First-principles data

When an orthorhombic Cu3NbTe2S2(110) slab [Cmm2] is calculated with HSE06, as a correction to r2SCAN+rVV10, the HSE06 ionization potential is 4.74 eV and the HSE06 electron affinity of the most stable surface is 3.11 eV. When tetragonal CaB2C2 [I4/mcm] is calculated with r2SCAN, the shear modulus is 103 GPa and the Young's modulus of elasticity is 248 GPa. We ran LDA on diamond-cubic Ge [Fd-3m] and found that its average surface energy γ_avg of the Wulff particle is 1.137 J/m^2, its flatness of the equilibrium crystal habit is 1, its degree of elongation of the equilibrium particle shape is 1, its sphericity of the equilibrium crystal shape is 0.98 and its energy of formation of a 5 nm nanocrystal is 0.193 eV atom⁻¹. In experiments on Ge (Fd-3m), the surface energy is 1.06 J/m² ({111} implied). When RbGe3As3 [Pnma] is calculated with HSE06, the calculated minimum vertical gap between the valence and conduction bands is 1.34 eV. We ran r2SCAN on the (102) surface of FeB-type HfB [Pnma] and found that its work function is 4.06 eV. We ran r2SCAN on hexagonal Zr5Ru19P12 [P-62m] and found that its atomic volume is 14.2 Å^3/atom. We ran r2SCAN on orthorhombic KSrVO4 [P212121] and found that its bulk elastic modulus is 64 GPa. When Ba2InO3Cl [P4/nmm] is calculated with HSE06, the calculated band gap E_g is 3.39 eV. We ran HSE06 on α-La2S3 and found that its HSE06 hole complexity factor is 1.2, its HSE06 hole effective mass along the lightest direction is 0.70 mₑ, its maximum effective mass of holes over all directions with the HSE06 hybrid functional is 1.48 mₑ, its smallest HSE06 direct gap between the top two valence bands near the band edge is 0.10 eV, its assured N_v*K* for holes (HSE06) is 1.2 and its assured hole DOS mass m_dh calculated with the HSE06 hybrid functional is 0.96 mₑ. When BaPd2Zn2 [I4/mmm] is calculated with r2SCAN, the calculated band gap E_g is 0.00 eV. When a tetragonal BaY2O2(107) slab [I4/mmm] is calculated with r2SCAN+rVV10, the surface formation energy is 0.81 J/m^2. We ran r2SCAN on 1T-HfSe2 [P-3m1] and found that its r2SCAN electronic dielectric constant is 9.19. When HfSe2 (P-3m1) is measured, the electronic permittivity is 8.05 (CdI2 type, in the basal plane, 298 K, infrared reflectance). We ran r2SCAN+U on monoclinic FeGa2(PO4)3 [C2] and found that its magnetic moment is 0.00 μB per atom. We ran G0W0@r2SCAN on trigonal Mg3SeS2 [P-3m1] (start: r²SCAN, carriers: holes) and found that its hole mass m_h at the G_0W_0 level (min. over directions) is 0.45 mₑ, its valence-band density of states mass from G₀W₀ is 1.27 mₑ, its assured valence-band density of states effective mass in the G0W0 approximation is 1.27 mₑ, its N_v*K* (holes, G_0W_0) is 2.6 and its assured hole Fermi-surface complexity factor N_v*K* at the G₀W₀ level is 2.6. When a monoclinic Ga4SnS7(100) slab [Pc] is calculated with r2SCAN, the surface formation energy is 0.37 J/m^2. When Na_i in orthorhombic MnCuAs [Pnma] is calculated with r2SCAN (remark: may include the filling of a band), the insertion voltage for a single Na atom is -2.29 V. When tetragonal Ti2SnO6 [P42/mnm] is calculated with derived from HSE06, and from the study of doping limits (r2SCAN, against HSE06's band edges), the width of the Fermi-level window between the doping limits is 2.03 eV. When N_i in orthorhombic Ba4Nb14O23 [Cmmm] is calculated with r2SCAN, the binding energy E_b of one inserted N atom is 1.18 eV, the change in cell volume induced by one extra nitrogen atom is 4.6 Å^3 and the ΔM_tot of the cell on adding one N atom is 0.00 μ_B. We ran r2SCAN on triclinic Sr4Sn11IrO16 [P1] and found that its density ρ is 5.95 g/cc, its energy relative to the most stable decomposition products is 216 meV per atom and its E_coh is 4.70 eV atom⁻¹. We ran r2SCAN on a triclinic LiAl7Ti8N16(132) slab [P-1] and found that its surface formation energy is 1.46 J/m^2. We ran r2SCAN on pyrochlore Tl2Pt2O7 and found that its bulk elastic modulus is 199 GPa. We ran the study of a defect (r2SCAN, against HSE06's band edges, with one trapped carrier's self-interaction removed) on In_Si in α-Si3N4 and found that its defect formation energy for a midgap Fermi level, minimized over the allowed atomic chemical potentials is 2.46 eV. When triclinic Sr4ZrN4 [P-1] is calculated with HSE06, the calculated minimum vertical gap between the valence and conduction bands is 1.87 eV, the calculated band gap with SOC is 1.77 eV, the density ρ is 4.67 g/cc and the energy relative to the most stable decomposition products is -40 meV per atom. When a tetragonal MgH2(101) slab is calculated with r2SCAN, the surface formation energy is 0.68 J/m^2. When cubic AlSb is calculated with r2SCAN, the r2SCAN electronic dielectric constant is 10.15. In the lab, AlSb (F-43m) shows an electronic permittivity of 10.24. When tetragonal PaCu2Ga2 [I4/mmm] is calculated with r2SCAN-L, the atomic volume is 16.9 Å^3/atom. When the (110) surface of B2 ZrRu [Pm-3m] is calculated with r2SCAN, the energy of fluorine adsorption with the regularized-restored SCAN (r²SCAN) functional is -2.415 eV. We ran r2SCAN on orthorhombic Zr3Co [Cmcm] and found that its density ρ is 6.93 g/cc, its energy relative to the most stable decomposition products is 24 meV per atom, its E_coh is 5.58 eV atom⁻¹ and its density of states at the Fermi level is 0.99 per eV per atom. Experimentally, it has a density of 7.07 g/cm³ (PuBr3 (BRe3) type). We ran r2SCAN+rVV10 on triclinic Bi24NbSb7Se48 [P1] and found that its shear modulus is 9 GPa and its Young's modulus of elasticity is 25 GPa. We ran r2SCAN on triclinic ZrTi2O6 [P1] and found that its self-trapped hole (STH) level above E_v is 1.46 eV and its STH binding energy is 0.48 eV. We ran band alignment in G0W0 (on r2SCAN's bands) on a rhombohedral CdAl4As4S(11-20) slab [R3m] and found that its G0W0 ionization potential is 6.35 eV and its depth of the G0W0 conduction band minimum below the vacuum level at the most stable surface is 3.67 eV. When zinc-blende InAs [F-43m] is calculated with HSE06, the atomic volume is 28.5 Å^3/atom. When InAs (F-43m) is measured, the volume is 27.79 Å³/atom (diffraction).